DFT results

Q: What does r2SCAN give for Cu3Ba2NaS5 (C2/m)?
A: The ΔHf is -1.2 eV per atom.

Task: estimate the optB88-vdW result for crocoite (CrPbO4).
Answer: ΔHf -1.9 eV per atom
Measurements on it find a formation enthalpy of -930.9 kJ/mol (298.15 K).

Q: What does rev-vdW-DF2 give for SnVRh2 (I4/mmm)?
A: The average volume per atom is 15 Å3/atom.
When it is measured, the volume is 15.04 Å³/atom (diffraction).

Task: estimate the SCAN result for α-Sn (Fd-3m).
Answer: transverse optical phonon frequency at the Γ point 182 cm^-1 and zone-center LO phonon frequency 182 cm^-1
When Sn (Fd-3m) is measured, the zone-centre TO phonon is 6 THz, or 200 cm⁻¹ (α (diamond type)) and the zone-centre LO phonon is 197 cm⁻¹ (α, 300 K).

Task: estimate the RPBE result for Sc3CrO6 (R-3).
Answer: lattice parameter along the a axis 8.896 Å and unit cell dimension c 10.380 Å
Experiment gives it a = 8.82, c = 10.22 Å.

Task: estimate the HSE06 result for spinel CdCr2S4 (Fd-3m) (on the r2SCAN+D4 structure) (remark: on the structure from r²SCAN+D4).
Answer: ε∞ 7.32
As measured, it has an electronic permittivity of 7 (normal cubic spinel, single crystal, 300 K, far-infrared reflectivity fit).

Q: What does B3LYP give for CaCu5-type Ni5La (P6/mmm)?
A: The isotropic modulus of rigidity is 46.0 GPa, the isotropic modulus of elasticity E is 122 GPa, the isotropic Poisson's ratio is 0.325, the elastic stiffness coefficient c11 is 182 GPa, the elastic stiffness coefficient c12 is 108 GPa and the elastic stiffness coefficient c13 is 68.3 GPa.
Experiment gives Ni5La (P6/mmm) a shear modulus of 59.2 GPa (ultrasound), a Young's modulus of 162.8 GPa (0 K, resonant ultrasound), a Poisson's ratio of 0.31 (ultrasound), a C11 of 190 GPa (hexagonal), a C12 of 96.9 GPa (hexagonal) and a C13 of 84.8 GPa (hexagonal).

Task: estimate the BLYP result for Cr2GeC MAX phase.
Answer: elastic stiffness coefficient c33 274 GPa, elastic stiffness coefficient c44 76.5 GPa and elastic stiffness coefficient c66 61.0 GPa